Formula, Symmetry, Method, Mass per unit volume [g/cm3], Average nearest-neighbor distance [Å], Cell length a [Å], c-axis lattice parameter [Å], "⟨dNN⟩ (Li site, 12-fold coordination) [Å]", measured
YLiSi, "P-62m, #189", GGA-PBEsol, 3.521, 2.767, 6.939, 4.206, 2.997, "a = 7.023, c = 4.212 Å (X-ray diffraction)"